First-principles data

We ran PBE+D3(BJ) on ramsdellite manganese dioxide (remark: not the ground state) and found that its calculated bandgap is 0.65 eV. Experiment gives MnO2 (β) a band gap of 0.26 eV (thermal gap from intrinsic conduction, intrinsic conductivity vs temperature).
We ran r²SCAN on CdCl2-type nickel chloride (biaxially strained by -4.5% in the (0001) plane, cell otherwise fixed) and found that its calculated bandgap is 1.88 eV. When unstrained NiCl2 (R-3m) is measured, the band gap is 4.7 eV (single crystal, 100 K, photoconductivity).
When rock-salt TiN (Fm-3m) (-3.6% uniaxial strain along [111]) is calculated with GGA-PBEsol, the lowest q = 0 optical phonon frequency ν_opt (minus sign if imaginary) is 547.1 cm-1.
We ran GGA-PBE on CSnTeZn (I2₁2₁2₁, no. 24) ((001) plane strained biaxially by -2%) and found that its longest Sn–neighbour distance in the first coordination sphere is 2.205 Å and its (001) out-of-plane strain is 1.764 %.
When PbTe₂Zn (I4/mcm, no. 140) is calculated with DFT-LDA (remark: doubtful: it includes the strain energy of another functional's geometry), the ΔE_f is 0.12 eV atom⁻¹.
When La₂O₉Ta₂ (C2/m, no. 12) is calculated with DFT-LDA (remark: doubtful: it includes the strain energy of another functional's geometry), the ΔE_f is -3.20 eV atom⁻¹.
We ran GGA-PBE on a sheet of MoSe2 (on the lattice of MoS2) and found that its calculated E_g (direct) is 1.874 eV.
We ran DFT-LDA on Br₃Cl₃Ru₂ (Amm2, no. 38) and found that its DOS near E_F (about ±0.2 eV) is 0.729 states/eV per atom.
When GeO₆Si₂ (C2, no. 5) is calculated with GGA-PBE (remark: doubtful), the shortest center-to-vertex distance in the Ge coordination polyhedron is 1.752 Å and the longest Ge–neighbour distance in the first coordination sphere is 1.754 Å.
We ran PET-OMAD-S (machine-learned potential) on AuPd₃ (R3̄m, no. 166) and found that its ΔE_f is -0.02 eV atom⁻¹.
When lead titanate (Amm2, no. 38) (constrained to the BaTiO₃ lattice) is calculated with GW (G0W0 from PBE), the calculated E_g (direct) is 4.088 eV.
When hafnium titanate (Pmc2₁, no. 26) ((100) plane strained biaxially by -1.5%) is calculated with PET-OMAD-S (machine-learned potential), the strain energy E_s is 1.395 meV atom⁻¹ and the half-trace of the in-plane stress tensor (compression negative) is -0.708 GPa.
When HfO₈Ti₃ (Immm, no. 71) ((001) plane strained biaxially by +1.2%) is calculated with r²SCAN (remark: doubtful), the conduction-band effective mass is 1.13 mₑ.
We ran r²SCAN on hafnium ditelluride (P3̄m1, no. 164) and found that its DOS near E_F (about ±0.2 eV) is 0.225 states/eV per atom and its avg. Fermi velocity v_F is 4.697 10⁵ m/s.
We ran PW91 on Au₂MgSe₄Sn (C2/m, no. 12) and found that its DOS near E_F (about ±0.2 eV) is 0.360 states/eV per atom.
When STeW (R3m, no. 160) ((0001) plane strained biaxially by -0.5%) is calculated with PBE+D3(BJ), the atomic volume is 20.4 A^3/atom.
When MgCdZnO3 (Cm) (+1% biaxial strain in the (001) plane) is calculated with r²SCAN, the strain energy E_s is 1.136 meV atom⁻¹ and the half-trace of the in-plane stress tensor (compression negative) is 1.448 GPa.
We ran PET-OMat-S (machine-learned potential) on Co₈Mo₃Ti (P4̄m2, no. 115) (remark: without LO-TO splitting) and found that its highest-frequency Γ mode without LO–TO splitting is 386 cm-1.
When rutile hafnium oxide is calculated with vdW-DF2, the calculated E_g (direct) is 3.615 eV. Measurements on HfO2 (monoclinic, P21/c) find a smallest direct gap of 5.61 eV (powder, 300 K, diffuse reflectance).
We ran GGA-PBEsol on a 2D sheet of gallium telluride and found that its lattice parameter a is 4.106 Å, its unit-cell parameter b is 23.36 Å, its average nearest-neighbor distance is 2.538 Å, its out-of-plane distance between the outermost atoms is 5.425 Å, its shortest center-to-vertex distance in the Ga coordination polyhedron is 2.421 Å and its longest Ga–neighbour distance in the first coordination sphere is 2.679 Å.
When Ag₂CuSn (P2₁/m, no. 11) ((001) plane strained biaxially by +3%) is calculated with GGA-PBEsol, the longest Ag–neighbour distance in the first coordination sphere is 3.046 Å and the (001) out-of-plane strain is -4.059 %.
When spinel cobalt ferrite is calculated with DFT-LDA (remark: doubtful: the run may have ended in a false, metastable or unconverged electronic or spin state), the net magnetic moment μ is 0.71 μB per atom. When it is measured, the saturation moment per atom is 0.529 μB (spinel).
We ran GGA-PBEsol on BaCaO₆Ti₂ (P4/mmm, no. 123) and found that its density is 5.124 g cm⁻³, its average nearest-neighbor distance is 2.097 Å, its lattice parameter a is 3.914 Å, its length of lattice vector c is 7.810 Å and its mean bond length between the Ba site and its 12 nearest neighbours is 2.817 Å.
We ran GGA-PBEsol on FeGa₂Pt₄Re (R3̄m, no. 166) (remark: doubtful) and found that its ΔE_f is -0.07 eV atom⁻¹.
We ran PET-MAD-S 1.6 (machine-learned potential) on Te₄WZr (Pc, no. 7) (remark: without LO-TO splitting) and found that its highest-frequency Γ mode without LO–TO splitting is 217 cm-1.
When O₂ScTl (R3̄m, no. 166) is calculated with PW91, the calculated E_g (direct) is 1.133 eV.
When Ca₂HSb (P6̄m2, no. 187) (at 6 gigapascals) is calculated with PET-MAD-S 1.6 (machine-learned potential), the atomic volume is 29.2 A^3/atom.
We ran SevenNet-0 (machine-learned potential) on LiO₃Sn (P4mm, no. 99) and found that its ΔE_f is -1.32 eV atom⁻¹.
We ran PBE+D3(BJ) on TaAsF (P3m1) and found that its atomic volume is 16.1 A^3/atom.
We ran GGA-PBE on SiSn (P3m1) and found that its DOS near E_F (about ±0.2 eV) is 0.171 states/eV per atom.
We ran GW (G0W0 from PBEsol) on AlGa₂N₃ (P3m1, no. 156) (-1.5% axial strain in the [112̄0] direction) and found that its calculated E_g (direct) is 3.804 eV. Experiment gives AlGa2N3 (alloy, P63mc) a band gap of 4.09 eV (film, photoluminescence peak).
When In₂P₂Sr (P6₃/mmc, no. 194) is calculated with GGA-PBEsol (remark: without LO-TO splitting), the highest-frequency Γ mode without LO–TO splitting is 276 cm-1.